crystal; symmetry; system; method; remark; result; observed
NbMnCoAl; #216; -; MACE-MPA-0 (machine-learned potential); without LO-TO splitting; highest optical phonon frequency at Γ 322 1/cm; -
ε-elemental iron; -; +0.5% biaxial strain parallel to (0001); optB88-vdW; -; volume per atom 10.2 Å^3/atom; unstrained Fe (Im-3m): volume = 11.77 Å³/atom (300 K, diffraction)
W₂IrPt; #25; -; PET-MAD-S 1.6 (machine-learned potential); -; bulk modulus 275 GPa; -
Mg₂TlGa; #216; -; PET-OMat-S (machine-learned potential); -; "C11 36.51 GPa; C12 43.74 GPa; C44 10.02 GPa"; -
Na₃Ag₃NiO₄; #186; -; PBE+U; -; maximum site-projected spin moment 1.970 Bohr magnetons; -
CaCdI₄; #10; -; PBE+D4; -; heat of formation -1.44 eV/atom; -
Si₃C₅; #215; -2.25% biaxial strain parallel to (001); DFT (PBE); -; lowest Γ-point phonon frequency excluding acoustic modes (imaginary reported as negative) 379.1 1/cm; -
SnSb₂Te₄; -; 2D form, both in-plane lattice constants changed by +0.75%; r2SCAN meta-GGA; -; "energy difference ΔE with respect to the unstrained lattice 0.828 meV atom⁻¹; average in-plane stress σ2D (+ tensile, − compressive) 0.777 N/m"; -
rock-salt hafnium(III) nitride; -; -; DFT (PBEsol); -; "density of states within about 0.2 eV of the Fermi energy 0.300 states/eV per atom; average vF 11.01 10⁵ m/s; G_VRH 170.6 GPa; Young's modulus (Voigt–Reuss–Hill average) 428.6 GPa; C11 654.6 GPa; C12 111.8 GPa"; shear modulus = 202 GPa (cubic), Young's modulus = 411 GPa (rock salt), C11 = 679 GPa (295 K, neutron scattering), C12 = 119 GPa (rock salt)
TaRuP₂; #25; -; DFT (PBE); -; volume per atom 14.7 Å^3/atom; -
GaAlPAs; #160; -; r2SCAN meta-GGA; doubtful; CBM effective mass 0.14 m₀; -
YAlN₂; #166; -; DFT (PBE); -; CBM effective mass 0.32 m₀; -
MgFeF4; Cmmm; -; DFT (PBE); -; volume per atom 11.9 Å^3/atom; -
HfTi2SiO8; Pm; -; r2SCAN meta-GGA; -; orientationally averaged effective hole mass (harmonic average) 1.834 m₀; -
NaPb; #221; -; DFT (PBEsol); -; heat of formation -0.12 eV/atom; NaPb (I41/acd): formation enthalpy = -45.9 kJ/mol, or -0.238 eV/atom (298 K)
Ta₂TiVC₄; #12; -1.2% [010] uniaxial strain; PW91; -; calculated energy gap 0.00 eV; -